Simulation summary

Task: estimate the r2SCAN+rVV10 result for CoIn₂Se₄ [I-42m, No. 121].
Answer: maximum spin moment within an atomic sphere 2.36 μB

Task: estimate the r2SCAN meta-GGA result for Y₃Co₂Au [P4/mmm, No. 123].
Answer: maximum spin moment within an atomic sphere 1.49 μB

Q: What does r2SCAN meta-GGA give for Li₆OsO₆ [R-3, No. 148]?
A: The maximum spin moment within an atomic sphere is 0.89 μB.

Q: What does r2SCAN+rVV10 give for Ba₂MnScS₅ [Cmc2₁, No. 36]?
A: The maximum spin moment within an atomic sphere is 3.41 μB and the min E(other magnetic orders) − min E(altermagnetic orders) is -81 meV per magnetic atom.

Task: estimate the r2SCAN meta-GGA result for TiMnIr₆ [P4/mmm, No. 123].
Answer: maximum spin moment within an atomic sphere 3.48 μB

Q: What does r2SCAN+U give for SrCrSn2F8 [Pmmm]?
A: The maximum spin moment within an atomic sphere is 3.23 μB.

Q: What does r2SCAN meta-GGA give for UPTe [I4/mmm, No. 139]?
A: The maximum spin moment within an atomic sphere is 2.09 μB.
As measured, it has an ordered moment of 1.44 μB (for U, 4.2 K, neutron powder diffraction).

Task: estimate the r2SCAN+U result for BaLaMnNbO₆ [P1, No. 1].
Answer: maximum spin moment within an atomic sphere 4.20 μB

Task: estimate the r2SCAN meta-GGA result for CoZn₆ [Cmmm, No. 65].
Answer: maximum spin moment within an atomic sphere 1.17 μB

Task: estimate the r2SCAN meta-GGA result for RbLiCuF₆ [Imma, No. 74].
Answer: maximum spin moment within an atomic sphere 0.61 μB and min E(other magnetic orders) − min E(altermagnetic orders) -3.1 meV per magnetic atom

Q: What does r2SCAN+U give for ZnNiSnF₆ [P312, No. 149]?
A: The maximum spin moment within an atomic sphere is 1.75 μB.

Task: estimate the r2SCAN+U result for CeUCl₆ [P-6, No. 174].
Answer: maximum spin moment within an atomic sphere 2.77 μB

Q: What does r2SCAN meta-GGA give for LiMnIrH6 [F-43m]?
A: The maximum spin moment within an atomic sphere is 4.25 μB.

Task: estimate the r2SCAN+rVV10 result for Na₃Cd₂USe₆ [C2/m, No. 12].
Answer: maximum spin moment within an atomic sphere 1.35 μB

Task: estimate the r2SCAN meta-GGA result for AgPtTeO₆ [C2/c, No. 15].
Answer: maximum spin moment within an atomic sphere 0.37 μB, avg. spin splitting (VBM − 1 eV to VBM) 0.047 eV, mean spin-splitting energy over the first 1 eV of the unoccupied bands 0.034 eV and min E(other magnetic orders) − min E(altermagnetic orders) 1.1 meV per magnetic atom

Q: What does r2SCAN meta-GGA give for Sr₈Co₃N₈ [C2/m, No. 12]?
A: The maximum spin moment within an atomic sphere is 2.12 μB.